Simulation summary

We ran SevenNet-0 (machine-learned potential) on TaWMo (I4mm) and found that its volume is 17 Å³ per atom.

We ran PBE+D3 on AlAs (aluminum arsenide) (-1% uniaxial strain along [001]) (remark: doubtful) and found that its volume is 23 Å³ per atom. As measured, unstrained AlAs (F-43m) has a volume of 22.67 Å³/atom (diffraction).

We ran r2SCAN meta-GGA on MgCd₂Te₃ (I4̄m2) and found that its volume is 35 Å³ per atom.

When GaAlP₂ (P4̄m2) is calculated with PET-OMAD-S (machine-learned potential), the volume is 20 Å³ per atom.

When ZnTe (zinc telluride) (-1.5% biaxial strain in the (001) plane) is calculated with DFT (PBE), the volume is 29 Å³ per atom. In experiments on unstrained ZnTe (F-43m), the volume is 28.08 Å³/atom (diffraction).

When D022 NbPd3 (I4/mmm) is calculated with PET-OMat-S (machine-learned potential), the volume is 16 Å³ per atom. As measured, NbPd3 (I4/mmm) has a volume of 15.01 Å³/atom (diffraction).

When famatinite-type InGa3P4 (I-42m) is calculated with GFN1-xTB (tight binding), the volume is 23 Å³ per atom.

We ran DFT-LDA on K₂Te (potassium telluride) (Fm3̄m) (at 3 GPa) and found that its volume is 36 Å³ per atom. When K2Te (Fm-3m) at ambient pressure is measured, the volume is 45.15 Å³/atom (diffraction).

When C15 LuRh2 (Fd-3m) is calculated with DFT (PBEsol), the volume is 17 Å³ per atom. In the lab, LuRh2 (Fd-3m) shows a volume of 16.99 Å³/atom (diffraction).

We ran PBEsol+D3 on cristobalite-type boron phosphate (I4̄) and found that its volume is 10 Å³ per atom. Experiment gives BPO4 (I-4) a volume of 10.38 Å³/atom (diffraction).

When NbAs₂ (niobium diarsenide) (C2/m) is calculated with PET-OMAD-S (machine-learned potential), the volume is 18 Å³ per atom. Measurements on NbAs2 (C2/m) find a volume of 18.01 Å³/atom (295 K, diffraction).

We ran DFT (PBEsol) on hexagonal niobium diboride (at 2 GPa) and found that its volume is 9 Å³ per atom.

We ran DFT-LDA on half-Heusler TiCoSb (F-43m) (at 8 GPa) and found that its volume is 15 Å³ per atom.

When rock-salt CaSe (Fm-3m) (at 6 GPa) is calculated with DFT (PBEsol), the volume is 23 Å³ per atom.

We ran DFT (PBEsol) on rock salt strontium telluride and found that its volume is 36 Å³ per atom.

When LaB₆ (lanthanum hexaboride) (Pm3̄m) is calculated with PET-OMAD-S (machine-learned potential), the volume is 10 Å³ per atom. Experimentally, it has a volume of 10.26 Å³/atom (diffraction).